Within GGA-PBE, cubic Li$_{4}$Nb$_{3}$Ti (#229) is found to have an electronic DOS in a window of about ±0.2 eV centered on the Fermi energy of 0.530 states/eV per atom. Within GGA-PBEsol, orthorhombic InZnY (#74) (-1.5% strain applied along the [010] axis) is found to have a calculated energy band gap of 0.00 eV. Within GGA-PBEsol, rhombohedral Sn$_{2}$Co$_{3}$Se$_{2}$ (#166) is found to have a volume per atom of 16.0 Å³/atom. LaAlGe (I41md) (-0.75% uniaxial strain along [110]) was studied in GGA-PBE, where its ⟨ε$_{⊥}$⟩ equals 0.109 %. Within PBE+D3(BJ), orthorhombic Sb$_{4}$S$_{3}$Se$_{3}$ (#26) (+3.6% strain applied along the [001] axis) is found to have a lattice constant a of 3.898 Å, a cell parameter along the b axis of 11.03 Å, a unit-cell edge length c of 11.74 Å, a crystallographic density D$_{x}$ of 5.398 g/cm^3, a mean nearest-neighbour distance of 2.623 Å and a shortest S nearest-neighbour distance of 2.581 Å. trigonal MoSTe (#156) (-0.5% (0001) biaxial strain) was studied in PBE+D3(BJ), where its calculated energy band gap equals 0.00 eV. orthorhombic ZrHf$_{2}$O$_{6}$ (#71) was studied in GW (G0W0 from PBEsol), where its calculated E$_{g}$ (direct) equals 5.051 eV. Within GGA-PBEsol, TaNbO5 (C2/m) (remark: doubtful) is found to have a hole eff. mass (directional harmonic avg.) of 2.097 m_0. monoclinic WVNbS$_{8}$ (#8) was studied in r²SCAN, where its electronic DOS in a window of about ±0.4 eV centered on the Fermi energy equals 0.236 states/eV per atom. Within r²SCAN, monoclinic V$_{2}$PAsS$_{6}$ (#8) is found to have an electronic DOS in a window of about ±0.2 eV centered on the Fermi energy of 0.480 states/eV per atom, a spin polarisation near the Fermi level of 99.83 % and a max. atomic spin moment m$_{s}$ of 1.896 μ_B. K2NiF4-type Ca2SiO4 (I4/mmm) was studied in GGA-PBEsol, where its lattice constant a equals 3.569 Å, its unit-cell edge length c equals 11.61 Å, its crystallographic density D$_{x}$ equals 3.870 g/cm^3, its mean nearest-neighbour distance equals 1.937 Å, its shortest Ca nearest-neighbour distance equals 2.292 Å and its maximum distance from Ca to its first-shell neighbors equals 2.526 Å. Measurements on it find a = 3.564, c = 11.66 Å (powder). Measurements on Ca2SiO4 (belite) find a density of 3.28 g/cm³. HfSiC2 (P3m1) was studied in GGA-PBEsol, where its m$_{e}$* equals 0.75 m_0.